Simulation summary

Within DFT-PBEsol, PtPd2NiSi4 (Pm) (at 3 GPa) is found to have a volume per atom of 13.8 Å³/atom. Within DFT (r2SCAN), NaCl-type RbBr is found to have a volume per atom of 41.5 Å³/atom. In experiments on it, the volume is 40.65 Å³/atom (diffraction). TiVO4 (Pmc21) was studied in MACE-MPA-0 (machine-learned potential), where its volume per atom equals 17.0 Å³/atom. Within DFT-PBEsol, BaSrTi2O6 (P4mm) (+1.5% biaxial strain in the (001) plane) is found to have a volume per atom of 12.5 Å³/atom. rock-salt VC (Fm-3m) (-0.8% biaxial strain in the (001) plane) was studied in GFN1-xTB (tight binding), where its volume per atom equals 8.7 Å³/atom. In experiments on unstrained VC (Fm-3m), the volume is 9.14 Å³/atom (diffraction). Within PBE+D3(BJ), In₃GaTeSe₃ (P3m1) (-1.2% uniaxial strain along [1-100]) is found to have a volume per atom of 29.2 Å³/atom. Within DFT (r2SCAN), In4PAsSb2 (P3m1) (-1.5% biaxial strain in the (0001) plane) is found to have a volume per atom of 30.4 Å³/atom. scheelite-type NaO4I (I41/a) (+1.5% biaxial strain in the (001) plane) was studied in optB88-vdW, where its volume per atom equals 14.8 Å³/atom. In experiments on unstrained NaO4I (I41/a), the volume is 14.18 Å³/atom (diffraction). Within DFT-PBEsol, tin tungsten oxide (SnWO₅) (Amm2) is found to have a volume per atom of 14.0 Å³/atom. platinum nickel germanide (Pt₂NiGe₂) (Amm2) was studied in DFT (r2SCAN), where its volume per atom equals 15.1 Å³/atom. Within PET-MAD-S 1.6 (machine-learned potential), Na6SbBi (P-6m2) (+1% uniaxial strain along [0001]) is found to have a volume per atom of 30.1 Å³/atom. B20 MnGe was studied in rev-vdW-DF2, where its volume per atom equals 13.3 Å³/atom. Within SCAN, cubic Laves phase ZrV₂ is found to have a volume per atom of 16.3 Å³/atom. Measurements on ZrV2 (Fd-3m) find a volume of 17.09 Å³/atom (diffraction). Within MACE-MPA-0+D3(BJ) (machine-learned potential), double perovskite Cs₂AgInF₆ (Fm3̄m) is found to have a volume per atom of 19.3 Å³/atom. cobalt palladium nickel germanide (CoPdNi₂Ge₄) (Pm) (-0.75% uniaxial strain along [100]) was studied in DFT-PBEsol, where its volume per atom equals 13.6 Å³/atom. Within DFT-PBE, cubic perovskite BaTiO₃ is found to have a volume per atom of 13.1 Å³/atom. In experiments on it, the volume is 12.86 Å³/atom (diffraction). wurtzite InAs (P63mc) was studied in PET-MAD-S 1.6+D3(BJ) (machine-learned potential), where its volume per atom equals 28.0 Å³/atom. In the lab, InAs (F-43m) shows a volume of 27.79 Å³/atom (diffraction). Cr3Co3Ge2 (P-6m2) was studied in MACE-MPA-0 (machine-learned potential), where its volume per atom equals 11.6 Å³/atom. indium nitride (InN) (Pa3̄) was studied in CHGNet 0.3.0 (machine-learned potential), where its volume per atom equals 15.1 Å³/atom. In the lab, InN (P63mc) shows a volume of 15.39 Å³/atom (diffraction). palladium platinum silicide (PdPt₂Si₃) (P4mm) was studied in SevenNet-l3i5 (machine-learned potential), where its volume per atom equals 14.8 Å³/atom. Within WC, AgAl₃ intermetallic (P6̄m2) is found to have a volume per atom of 16.4 Å³/atom. tantalum niobium sulfide (TaNbS₅) (P1) was studied in DFT-PBEsol, where its volume per atom equals 22.4 Å³/atom. NbMoSe₂S₂ (P3m1) (-1% uniaxial strain along [1-100]) was studied in GFN1-xTB (tight binding), where its volume per atom equals 17.8 Å³/atom. TaW₃ intermetallic (Pm3̄n) (-1% biaxial strain in the (110) plane) was studied in EAM (force field), where its volume per atom equals 16.5 Å³/atom. Within revPBE, Ga₃AsSb₂ (I4̄m2) is found to have a volume per atom of 29.1 Å³/atom. Rb3Na2Br5 (I4/mmm) (+4.5% biaxial strain in the (001) plane) was studied in r²SCAN+D3(BJ), where its volume per atom equals 38.2 Å³/atom. Within DFT-PBEsol, lanthanum manganese cobalt silicide (La₂MnCoSi₂) (P4̄m2) is found to have a volume per atom of 19.3 Å³/atom. Within SCAN, HfZr (R-3m) is found to have a volume per atom of 22.4 Å³/atom. Within DFT-PBE, ruthenium cobalt nickel silicide (RuCoNiSi₆) (P3m1) is found to have a volume per atom of 13.8 Å³/atom. Within DFT (r2SCAN), cobalt platinum nickel silicide (CoPt₂NiSi₂) (R3m) (at 10 GPa) is found to have a volume per atom of 13.1 Å³/atom. lead tin titanium oxide (PbSnTi₂O₆) (P4/mmm) was studied in DFT-PBE, where its volume per atom equals 12.4 Å³/atom. Within DFT-PBEsol, BaIn2Al2 (Imm2) (+2.4% biaxial strain in the (001) plane) is found to have a volume per atom of 26.5 Å³/atom.